Nd2IrAg in P21/m | r2SCAN, from the optical spectrum | free-carrier plasma frequency ω_p: 3.68 eV
Dy3Cu3Sb4 in I-43d, (411) surface | r2SCAN | surface energy per unit area: 1.12 J m-2
tetragonal pentamolybdenum trisilicide | r2SCAN | bulk modulus K: 256 GPa [observed: bulk modulus 242 GPa (single crystal, average of single-crystal elastic constants)]
CrPt6Al in P4/mmm | r2SCAN | formation energy per atom: -0.52 eV per atom